compound; symmetry; case; theory; remark; volume [Å³ per atom]; observed
orthorhombic Fe3CoPdNi; No. 38; -1.5% uniaxial strain along [001]; EAM (force field); -; 12.1; -
MnFe2Ru2Ni7; Pmmm; -; MACE-MPA-0 (machine-learned potential); -; 11.8; -
tetragonal ScYN2; No. 141; -; DFT-PBEsol; -; 12.8; -
rhombohedral Y2In2AlN5; No. 166; -; DFT-PBEsol; -; 12.4; -
cubic AlF3; -; +1.5% biaxial strain in the (111) plane; PBE+D3(BJ); -; 12.0; unstrained AlF3 (R-3c): volume 10.90 Å³/atom (diffraction)
stannite-type Cu2CdSnSe4; -; -; DFT-r2SCAN; -; 24.6; volume 24.26 Å³/atom (diffraction)
orthorhombic MoSnO4; No. 65; -; DFT-PBE; -; 12.2; -
hexagonal Be3InPBi2; No. 187; -; MACE-MPA-0 (machine-learned potential); doubtful: it relaxed to a cell whose proportions differ from the given one's by over 8%; 21.5; -
orthorhombic KLuSn2O6; No. 38; at 1.5 GPa; AM05; -; 13.5; -
rhombohedral Sb; R-3m; -; DFT-r2SCAN; -; 31.6; volume 29.99 Å³/atom (78 K, diffraction)
monoclinic WMo2VTeO7; No. 8; -; PBE+D3(BJ); -; 13.2; -
orthorhombic ordered Ge0.25Si0.75O2; No. 71; +3% biaxial strain in the (010) plane; rigid-ion Morse (force field); -; 8.9; -
Rb2CdHfSe4; P-6m2; -0.75% biaxial strain in the (0001) plane; rev-vdW-DF2; -; 34.3; -
hexagonal Ga2SbCl; No. 187; -; rev-vdW-DF2; -; 28.6; -
rhombohedral ordered CdSe0.5Te0.5; No. 166; -; DFT-PBE; -; 26.2; -
cubic WS3; No. 221; -; DFT-r2SCAN; -; 25.3; -